Task: estimate the r2SCAN result for CaFe$_2$Si$_2$ (space group I4/mmm).
Answer: highest magnetic moment on any atom 2.35 Bohr magnetons, saturation magnetization 0.00 T, abs(P(E$_F$)) 0.0 % and lowest energy among non-FM spin configurations, referenced to FM -7 meV per magnetic atom

Task: estimate the r2SCAN result for Ni$_2$RhZn$_2$ (space group Cmmm) (remark: the magnetic order is undecided).
Answer: highest magnetic moment on any atom 0.74 Bohr magnetons, saturation magnetization 0.16 T, abs(P(E$_F$)) 56 % and lowest energy among non-FM spin configurations, referenced to FM 7 meV per magnetic atom

Task: estimate the r2SCAN result for KNb$_2$S$_4$ (space group P$\bar{6}$m2).
Answer: highest magnetic moment on any atom 0.14 Bohr magnetons, saturation magnetization 0.00 T, abs(P(E$_F$)) 43 % and lowest energy among non-FM spin configurations, referenced to FM 5 meV per magnetic atom

Task: estimate the r2SCAN result for Fe$_2$CoNi (space group P4/mmm).
Answer: highest magnetic moment on any atom 3.11 Bohr magnetons, saturation magnetization 2.21 T, abs(P(E$_F$)) 75 % and lowest energy among non-FM spin configurations, referenced to FM 45 meV per magnetic atom

Measurements on NpAl2 (Fd-3m) find an ordered moment of 1.5 μB (cubic Laves phase (MgCu2 type), for Np, neutron diffraction or Mössbauer) and a saturation moment per atom of 0.4033 μB (bulk magnetization).
Q: What does r2SCAN give for NpAl$_2$ (space group Fd$\bar{3}$m)?
A: The highest magnetic moment on any atom is 3.84 Bohr magnetons, the saturation magnetization is 0.00 T, the abs(P(E$_F$)) is 0.0 % and the lowest energy among non-FM spin configurations, referenced to FM is -164 meV per magnetic atom.

Q: What does r2SCAN+rVV10 give for LiMoN$_2$ (space group R3m) (remark: the magnetic order is undecided)?
A: The highest magnetic moment on any atom is 0.11 Bohr magnetons, the saturation magnetization is 0.09 T, the abs(P(E$_F$)) is 30 % and the lowest energy among non-FM spin configurations, referenced to FM is 1 meV per magnetic atom.

Task: estimate the r2SCAN result for BaLaCuO$_4$ (space group I4mm).
Answer: highest magnetic moment on any atom 0.74 Bohr magnetons, saturation magnetization 0.00 T and lowest energy among non-FM spin configurations, referenced to FM -142 meV per magnetic atom

Measurements on BiCoO3 (tetragonal perovskite, P4mm) find an ordered moment of 3.24 μB (for Co, 5 K, neutron powder diffraction).
Task: estimate the r2SCAN+U result for BiCoO$_3$ (space group Pnma).
Answer: highest magnetic moment on any atom 2.90 Bohr magnetons, saturation magnetization 0.00 T and lowest energy among non-FM spin configurations, referenced to FM -91 meV per magnetic atom